LDA predicts that rhombohedral potassium tantalate in R$\bar{3}$ has a theoretical band gap of 4.6 eV. In the lab, KTaO3 (Pm-3m) shows a band gap of 3.5 eV (powder, diffuse reflectance).

r2SCAN gives orthorhombic PZT 50/50 in Pmm2 (+1.5% (010) biaxial strain, out-of-plane dimension fixed) a theoretical band gap of 2.7 eV.

PBE0 gives alpha-quartz SiO2 in P3121 a theoretical band gap of 8.3 eV. Experimentally, SiO2 (P3121) has a band gap of 8.9 eV (hexagonal, direct).

HSEsol predicts that GaAlAs2 in P3m1 (-0.8% biaxial strain in the (0001) plane) has a theoretical band gap of 1.6 eV.

HSE06 gives LiAlO2 in I4/mmm (at 8 GPa) a theoretical band gap of 3.2 eV.

HSE06@PBE gives orthorhombic CdMg$_{3}$S$_{2}$Se$_{2}$ in Cmm2 (+0.75% (001) biaxial strain) a theoretical band gap of 3.1 eV.

PBEsol predicts that trigonal SrZn$_{2}$Sb$_{2}$ in P$\bar{3}$m1 (uniaxial strain ∥ [11$\bar{2}$0]: +1.5%) has a theoretical band gap of 0.0 eV. As measured, unstrained SrZn2Sb2 (P-3m1) has a band gap of 0.27 eV (polycrystal, thermal gap from the Seebeck maximum).

PBEsol gives tetragonal ZrTi$_{4}$N$_{5}$ in I4/m (uniaxially strained by -4.5% along [100], zero transverse strain) a theoretical band gap of 0.0 eV.

BLYP gives tetragonal Cd$_{2}$ZnTe$_{3}$ in I$\bar{4}$m2 (pressure: 1 GPa) a theoretical band gap of 0.5 eV.

r2SCAN predicts that monoclinic YGa$_{2}$AlN$_{4}$ in Pm has a theoretical band gap of 2.1 eV.

PBE gives B2Nb2SO7 in Cm (-2% biaxial strain in the (010) plane) a theoretical band gap of 1.2 eV.

LDA gives monoclinic BiVSe$_{4}$ in P2$_{1}$/m (P21 before optimization) a theoretical band gap of 0.6 eV.

PBE gives wurtzite magnesium telluride a theoretical band gap of 2.4 eV. Experimentally, it has a band gap of 3.49 eV (β, wurtzite, direct).

PBE0@PBE predicts that zinc-blende hafnium carbide (uniaxial strain ∥ [111]: -1.2%) (remark: doubtful: the step to a band edge, which was taken from another method's bands, may not hold here) has a theoretical band gap of 1.5 eV.

r2SCAN gives orthorhombic TiTaSi$_{4}$ in F222 (uniaxially strained by +4.5% along [100], zero transverse strain) a theoretical band gap of 0.0 eV.

PBE0 gives PbZn5S6 in P3m1 a theoretical band gap of 2.2 eV.